Computed values

Crystal; Space group; Case; Theory; Remark; Result; experiment
Fe₅B₂Si; I4/mcm; (001) biaxial strain, ε = -1.6%; GGA-PBE; -; cell volume per atom 10 Å³/atom; -
VO₂; Pmc2₁; -; GGA-PBE; "not the ground state; doubtful: the cell's symmetry or starting geometry may have kept it from a lower structure"; total magnetic moment per atom 0.0 μB/atom; -
tetragonal SrMoO₄; -; under +1.5% shear between [001] and [110]; r2SCAN+rVV10; -; calculated minimum direct energy gap 4.139 eV; -
In₄TeSe₂S; P3m1; -; PBE+D3(BJ); -; "crystal density 5.327 g/cm³; nearest-neighbor distance averaged over all atoms 2.680 angstrom; a-axis length 4.068 angstrom; c 16.90 angstrom; In-site bond length averaged over the 4 nearest neighbours 2.709 angstrom"; -
α-WSi₂; -; uniaxial ε_[110] = +2.4%, ε⊥ = 0; GGA-PBEsol; without LO-TO splitting; highest optical phonon frequency at Γ 442 cm^-1; WSi2 (I4/mmm): highest zone-centre phonon = 450 cm⁻¹ (film, Raman scattering)
4H-SiC; -; initial symmetry P63mc, configuration 1; Tersoff (force field); -; cell volume per atom 10 Å³/atom; SiC (R3m): volume = 10.35 Å³/atom (diffraction)
YSc3InN5; R3m; -; SevenNet-0 (machine-learned potential); -; "Hill-averaged shear modulus GH 86.48 GPa; Hill-averaged Young's modulus 223.4 GPa; elastic stiffness constant C11 307.5 GPa; elastic stiffness constant C12 126.8 GPa; elastic stiffness constant C13 110.6 GPa; elastic stiffness constant C33 298.1 GPa"; -
K2BaSnO4; C2/m; +3.6% biaxial strain in the (100) plane, other dimensions held; GGA-PBEsol; -; "nearest-neighbor distance averaged over all atoms 2.323 angstrom; distance from tin to the closest atom in its first coordination shell 2.064 angstrom; longest Sn–neighbour distance in the first coordination sphere 2.279 angstrom"; -
hexagonal LaCl3; P63/m; -; PET-OMat-S (machine-learned potential); -; cell volume per atom 27 Å³/atom; -
Mg₂SiGeO₆; R3; -; PBE0@PBE; -; calculated minimum direct energy gap 7.726 eV; -
ordered W₀.₅Mo₀.₅S₂; Pmma; under an applied pressure of 3 GPa; PBE+D3(BJ); -; directional harmonic mean hole mass ⟨1/mh*⟩⁻¹ 0.597 m0; -
Cs2SnPbCl6; P4/mmm; -; MACE-MPA-0 (machine-learned potential); -; ΔHf -1.6 eV per atom; -
Pd; Fm-3m; -; EAM (force field); -; cell volume per atom 15 Å³/atom; volume = 14.75 Å³/atom (diffraction)
RbVWO₆; Ima2; -; r²SCAN; -; total magnetic moment per atom 0.0 μB/atom; -
Ge₂In₂STe₄; Cm; -; PET-OMAD-S (machine-learned potential); -; cell volume per atom 27 Å³/atom; -
Zr₃CN; R3c; (0001) biaxial strain, ε = +2%; PET-OMat-S (machine-learned potential); -; "strain energy 12.24 meV atom⁻¹; mean in-plane stress σ∥ (positive = tensile) 6.485 GPa"; -
wurtzite BP; -; ε_[112̄0] = -3%, uniaxial; GW (G0W0 from PBE); -; calculated minimum direct energy gap 3.168 eV; BP (F-43m): smallest direct gap = 4.25 eV (film, photo- and electroreflectance)
Mg₂ZrGeO₆; R3; -; GGA-PBE; -; calculated energy gap 3.5 eV; -
W₂MoSi₆; C222; (010) biaxial strain, ε = -2.4%; PET-OMat-S (machine-learned potential); without LO-TO splitting; highest optical phonon frequency at Γ 452 cm^-1; -
MnNiZn₂Te₄; Pmm2; (001) biaxial strain, ε = +1%; GGA-PBE; doubtful; "a-axis length 4.361 angstrom; cell length b 8.672 angstrom; c 6.028 angstrom; crystal density 5.499 g/cm³; nearest-neighbor distance averaged over all atoms 2.606 angstrom; distance from zinc to the closest atom in its first coordination shell 2.668 angstrom"; -
Mg₆S₅Se; P3m1; -; GGA-PBEsol; -; ΔHf -1.4 eV per atom; -
Al₄TeSe₂S; -; nanosheet; PBE+D3(BJ); doubtful; E_vac − E_CBM 4.1 eV; -
Bi₂Te₃; R3̄m; (0001) biaxial strain, ε = -1.2%; PBE+D3(BJ); without LO-TO splitting; highest optical phonon frequency at Γ 144 cm^-1; unstrained Bi2Te3 (R-3m): highest zone-centre phonon = 134 cm⁻¹ (single crystal, 298 K, A1g Raman mode, bulk, Raman spectroscopy)
Hf3Co3GeSi2; P-62m; on the lattice of Ti3Co3GeSi2; GGA-PBE; -; "nearest-neighbor distance averaged over all atoms 2.429 angstrom; Hf-site bond length averaged over the 7 nearest neighbours 2.636 angstrom"; -
Tl2ZnVF7; Ima2; -; PBE+U; -; total magnetic moment per atom 0.2 μB/atom; -
C15 CaPt₂; Fd3̄m; -; rSCAN; doubtful: it includes the strain energy of another functional's geometry; ΔHf -1.0 eV per atom; -
WMoS6; P4/mmm; -; PET-MAD-S 1.6 (machine-learned potential); -; bulk modulus B 111 GPa; -
SrCa₂CrBi₃; Cmce; -; GGA-PBE; -; cell volume per atom 34 Å³/atom; -
InSc₂AlN₄; P4̄m2; (001) biaxial strain, ε = -0.75%; PET-MAD-S 1.6+D3(BJ) (machine-learned potential); -; "strain energy 0.635 meV atom⁻¹; mean in-plane stress σ∥ (positive = tensile) -1.018 GPa"; -
Y₃Sc₂BN₆; P2/m; -; PET-OMat-S (machine-learned potential); -; lowest optical-branch frequency at the BZ center (negative for an imaginary mode) -699.0 cm^-1; -
ordered Sn₀.₇₅Si₀.₂₅C; P4̄3m; (001) in-plane biaxial strain of +2.4%, no out-of-plane cell relaxation; GGA-PBE; -; "strain energy 16.51 meV atom⁻¹; mean in-plane stress σ∥ (positive = tensile) 7.101 GPa"; -
Bi8Se3S; P3m1; -; PBE+D3(BJ); -; electronic density of states near the Fermi level (within about 0.4 eV) 0.407 states/eV per atom; -